Calculated properties

PET-OMat-S (machine-learned potential) run on HfPdCuSi2 (I-4m2) finished: elastic constant C44 = 66.85 GPa, Poisson's ratio (Hill average) = 0.356, longitudinal speed of sound in a polycrystal = 4.970 km/s, transverse speed of sound in a polycrystal = 2.352 km/s, elastic Debye temperature = 319.4 K
r2SCAN meta-GGA run on UPTe (I4/mmm), As substituting for P, 1 in 10 (remark: doubtful: it includes the strain energy of another functional's geometry) finished: substitution energy = -0.80 eV
PET-OMat-S+D3(BJ) (machine-learned potential) run on CdPSe2S (C2/m), sheet, 2 layers finished: cleavage energy = 0.30 J/m2
GW (G0W0@HSE06) run on rhombohedral perovskite BiAlO3, In_Al, sublattice concentration 1/8 finished: theoretical widest gap near the Fermi level = 4.281 eV, theoretical gap between filled and empty levels = 4.281 eV
HSE06 hybrid DFT run on La2CrGa6 (Fm-3m), (110) face, film thickness 6.3 Å (remark: not the ground state; doubtful: it includes the strain energy of another functional's geometry) finished: surface energy = 1.07 J/m2
BEEF-vdW run on ilmenite NiTiO3 (R-3), V substituting for Ni, 1 in 8 (remark: doubtful: the moment doesn't fit the electron count, so bands are partly filled on this k-mesh) finished: net spin moment of the cell = 16.03 μB, largest spin moment on one atom = 2.063 μB
HSE06 hybrid DFT run on HfZr6N7 (I4/mmm), O_N (site 2 of 4), doped with 7.14% oxygen finished: density of states within about 0.4 eV of the Fermi level = 0.287 states/eV per atom
PET-MAD-S 1.6 (machine-learned potential) run on PbHfO3 (C2/m) finished: volume = 15.2 Å³/atom [expt.: PbHfO3 (Pbam): volume = 14.10 Å³/atom (100 K, diffraction)]
r2SCAN meta-GGA run on Ca4N2BrI (R-3m) finished: volume = 21.6 Å³/atom
r²SCAN+rVV10 run on CsHO (Pnma), (100) surface, 4.4 Å film finished: ionization potential = 3.79 eV
WC run on Sc3InAl2N6 (Pm), Zr_Sc (site 2 of 3), sublattice concentration 1/6 finished: theoretical widest gap near the Fermi level = 0.851 eV, theoretical gap between filled and empty levels = 0.000 eV
r²SCAN+D3(BJ)+SOC run on InBiS (C2/m) finished: theoretical smallest direct gap = 0.251 eV